Computed values

1. CdHfO3 (R-3), on the lattice of CaHfO3: GGA-PBEsol static dielectric constant ε$_{0}$ 17.8
2. HfSn$_{2}$O$_{6}$ (#162), uniaxial [0001] strain of -1.2%: GGA-PBEsol static dielectric constant ε$_{0}$ 17.3
3. Li$_{2}$CaPbBr$_{6}$ (#146): r²SCAN static dielectric constant ε$_{0}$ 11.7
4. CsNaSe (#129), in the RbNaSe lattice: GAM static dielectric constant ε$_{0}$ 8.3
5. Na$_{2}$SrGeI$_{6}$ (#146), in the Na$_{2}$SrSnI$_{6}$ lattice: r²SCAN static dielectric constant ε$_{0}$ 17.9
6. chalcopyrite silver aluminum telluride, biaxial ε$_{∥}$ = -1.6%, (110) plane: GGA-PBEsol (remark: doubtful) static dielectric constant ε$_{0}$ 10.8
7. AlGaSb2O8 (P2), +0.5% biaxial strain in the (001) plane: GGA-PBEsol static dielectric constant ε$_{0}$ 12.8
8. AlPS$_{3}$Se (#1), biaxial ε$_{∥}$ = +0.8%, (001) plane: r²SCAN static dielectric constant ε$_{0}$ 7.2
9. Cd$_{2}$SnGeN$_{4}$ (#82), in the Zn$_{2}$SnGeN$_{4}$ lattice: r²SCAN (remark: doubtful) static dielectric constant ε$_{0}$ 10.0
10. KBiSSe (#160): GGA-PBEsol static dielectric constant ε$_{0}$ 32.5
11. copper aluminum disulfide (#84): r²SCAN static dielectric constant ε$_{0}$ 5.3; vs observed: CuAlS2 (I-42d): static permittivity = 7
12. CuBiW$_{2}$O$_{8}$ (#1), biaxial ε$_{∥}$ = +0.5%, (001) plane: r²SCAN static dielectric constant ε$_{0}$ 44.0